Calculated properties

Task: estimate the HSE06@PBE result for wurtzite AlAs in P63mc.
Answer: computed band gap Eg 2.40 eV
In the lab, AlAs (F-43m) shows a band gap of 2.16 eV (approximate).

Task: estimate the GGA-PBE result for CuO in P4₂/mmc (under +3% shear between [110] and [001]) (remark: without LO-TO splitting).
Answer: top zone-centre optical mode 516 1/cm
As measured, unstrained CuO (monoclinic (tenorite), C2/c) has a highest zone-centre phonon of 625 cm⁻¹ (powder, 300 K, Raman spectroscopy).

Task: estimate the PET-OMAD-S (machine-learned potential) result for V₆PbGe in P-6m2.
Answer: V/N 14.3 Å³/atom

Q: What does PW91 give for AgCl in Fm-3m (constrained to the AgBr lattice)?
A: The computed lowest direct band-gap energy E_dir is 2.586 eV.
In experiments on unstrained AgCl (Fm-3m), the smallest direct gap is 5.1 eV (roughly, at an unstated temperature, from the absorption edge).